Simulation summary

## In3Al2P5 (indium aluminum phosphide) (R3m)
GW (G₀W₀@PBEsol) results
calculated band gap: 1.62 eV
expt.: In3Al2P5 (alloy, P63mc): band gap 2.23 eV (nanostructure, 300 K, photoluminescence)

## MoFe5 intermetallic (P-62m)
TM results
remark: doubtful
calculated band gap: 0.00 eV

## HfNbSeTe3 (Pm)
optB86b-vdW results
calculated band gap: 0.00 eV

## Pd2B (palladium boride) (Pnnm), ε_[010] = -1.6%, uniaxial
AM05 results
calculated band gap: 0.00 eV

## Al2Ga2S5Se (C2), +1.5% biaxial strain in the (001) plane, other dimensions held
SCAN results
calculated band gap: 1.48 eV

## SnInBiTe4, sheet
TASK results
calculated band gap: 0.67 eV

## ZrTa3Pt2Ge4 (zirconium tantalum platinum germanide) (Cm), ε_[001] = -1%, uniaxial
r²SCAN results
calculated band gap: 0.00 eV

## NbMo2Se2Te4 (P3m1)
rVV10 results
calculated band gap: 0.00 eV